Compound & Space group & Method & Formation energy [eV per atom] & experiment \\
\hline
red bronze KMo$_3$O$_9$ & - & DFT-PBE & -2.02 & - \\
α-germanium selenide & Pnma, no. 62 & rev-vdW-DF2 & -0.25 & formation enthalpy -50.3 kJ/mol (298.15 K) \\
CsCl-type LaAg & Pm$\bar{3}$m, no. 221 & MACE-MPA-0 (a learned potential that was trained on PBE), at its own relaxed structure and not DFT's & -0.28 & - \\
CsCl-type TmAu & - & rev-vdW-DF2 & -0.93 & - \\
Ba$_5$(BO$_3$)$_3$F & Pnma, no. 62 & revTPSS & -2.92 & - \\
Ba$_2$BiInS$_5$ & Cmc2$_1$, no. 36 & DFT-HSE06 & -1.39 & - \\
C15 TaCo$_2$ & - & HSE06, corrected for spin-orbit coupling & -0.02 & - \\
rock-salt cesium hydride & Fm$\bar{3}$m, no. 225 & B3LYP & -0.25 & formation enthalpy -49.9 kJ/mol (NaCl type, 298 K) \\
B11 TiAu & P4/nmm, no. 129 & DFT-PBE & -0.45 & - \\
GdRu2 & P63/mmc & RPBE & -0.24 & formation enthalpy -65.1 kJ/mol (powder, direct synthesis calorimetry) \\
YbAgGe & P$\bar{6}$2m, no. 189 & revTPSS & -0.60 & - \\
goslarite (ZnSO$_4$·7H$_2$O) & - & LAK & -1.21 & formation enthalpy -735.6 kcal/mol for ZnSO4(H2O)7 (goslarite, 298 K) \\
pyrite-type SiP2 & Pa-3 & r2SCAN+D4 & -0.18 & - \\
lithium fluoride (LiF) & - & PBE0 & -3.07 & formation enthalpy -146 kcal/mol (rock salt) \\
orthorhombic thulium orthoferrite & - & PBE+D3 & -2.52 & - \\
barium hexaferrite (BaFe$_{12}$O$_{19}$) & - & B3LYP & -1.89 & - \\
3C-silicon carbide & F$\bar{4}$3m, no. 216 & DFT-r2SCAN & -0.29 & formation enthalpy -65.3 kJ/mol (cubic, beta, 298.15 K) \\
holmium diboride (HoB$_2$) & P6/mmm, no. 191 & DFT-PBE & -0.59 & - \\
CdI2-type cobalt(II) bromide & - & optB86b-vdW & -0.28 & formation enthalpy -216 kJ/mol (298 K) \\
brown phase BaNd$_2$CuO$_5$ & - & r2SCANh & -2.90 & - \\
Tm$_2$CdS$_4$ & Fd$\bar{3}$m, no. 227 & revPBE+D3 & -1.75 & - \\
pyrite-type MnSe2 & Pa-3 & DFT-r2SCAN & -0.63 & formation enthalpy -180.5 kJ/mol (single crystal, 298.15 K, recalculated from 630-760 K with estimated heat capacity, emf) \\
triclinic copper tungstate & - & r2SCAN+D4 & -1.82 & formation enthalpy -1105 kJ/mol (298 K) \\
orthoferrosilite (ferrous metasilicate) & - & BLYP & -2.12 & formation enthalpy -1194 kJ/mol (ferrosilite, 298 K) \\
L21 Ni$_2$NbSn & - & DFT (LDA) & -0.25 & - \\
D022 TaPd$_3$ & - & r2SCANh & -0.53 & formation enthalpy -144.4 kJ/mol (direct synthesis calorimetry at 1473 K) \\
gallium phosphide (GaP) & - & rVV10 & -0.42 & formation enthalpy -24.4 kcal/mol, or -0.529 eV/atom (sphalerite, 298 K, dissociation pressure) \\
B27-titanium monoboride & - & r2SCAN+rVV10 & -0.91 & formation enthalpy -167.2 kJ/mol (SHS calorimetry) \\
3R-indium monoselenide & - & r2SCAN+D4 & -0.67 & formation enthalpy -118 kJ/mol (rhombohedral, 298 K) \\
α-vanadium pentoxide & - & HSE06+D3 & -2.25 & formation enthalpy -373 kcal/mol (298 K) \\
scheelite lithium lutetium fluoride & - & revPBE & -3.57 & - \\
B3 aluminum phosphide & - & rev-vdW-DF2 & -0.67 & formation enthalpy -166.5 kJ/mol (single crystal, 298 K) \\